{"compound": "chalcopyrite MgSiP2", "space_group": "I-42d", "system": "-3% uniaxial strain along [110]", "method": "DFT (PBEsol)", "volume [Å³ per atom]": 20.6, "observed": "unstrained MgSiP2 (I-42d): volume = 20.65 Å³/atom (diffraction)"}
{"compound": "WC-type VC", "method": "DFT (PBEsol)", "density [g/cm³]": 5.785, "mean distance to the nearest neighbour [Å]": 2.093, "lattice constant a [Å]": 2.806, "lattice constant c [Å]": 2.651, "mean distance from the V site to its 6 nearest neighbours [Å]": 2.093, "observed": "VC (Fm-3m): density = 5700 kg/m³, or 5.7 g/cm³"}
{"compound": "VP2S6", "space_group": "R3", "method": "r2SCAN+rVV10", "remark": "doubtful: it includes the strain energy of another functional's geometry", "formation energy [eV per atom]": -0.56}
{"compound": "YNi2Zn", "space_group": "Pmma", "method": "PBEsol+SOC", "density of states within about 0.2 eV of the Fermi level [states/eV per atom]": 0.711}
{"compound": "YCo2Si2", "space_group": "I4/mmm", "method": "PET-OMat-S (machine-learned potential)", "volume [Å³ per atom]": 14.6}
{"compound": "MoSn2S2Se4", "space_group": "P3m1", "method": "HSE06 hybrid DFT", "density of states within about 0.2 eV of the Fermi level [states/eV per atom]": 0.084}
{"compound": "Zr2MnZn", "space_group": "P4/mmm", "system": "at 7.5 GPa", "method": "PBEsol+DMFT", "largest lasting moment of a d shell in the paramagnet [μB]": 0.502, "largest instantaneous moment of a d shell [μB]": 1.971, "mass enhancement of the quasiparticles": 1.279}
{"compound": "MnCoPt6", "space_group": "P4mm", "method": "DFT (PBEsol)", "volume [Å³ per atom]": 14.3}
{"compound": "ordered PbMg0.5Zn0.5Se2", "space_group": "Pm", "method": "GLLB-SC", "computed smallest direct gap [eV]": 3.063}
{"compound": "Cu4ZnAl", "space_group": "P-1", "method": "r2SCAN meta-GGA", "density of states within about 0.2 eV of the Fermi level [states/eV per atom]": 0.253}
{"compound": "BeZnTe2", "space_group": "P-4m2", "system": "-0.75% biaxial strain in the (001) plane", "method": "WC", "volume [Å³ per atom]": 24.6}
{"compound": "ordered Hf0.5Zr0.5PtPd2", "space_group": "P4/mmm", "method": "r2SCAN meta-GGA", "lattice constant a [Å]": 5.626, "lattice constant c [Å]": 4.037, "density [g/cm³]": 14.11, "mean distance to the nearest neighbour [Å]": 2.807, "shortest distance from Pt to its first shell of neighbours [Å]": 2.813, "longest distance from Pt to its first shell of neighbours [Å]": 2.834}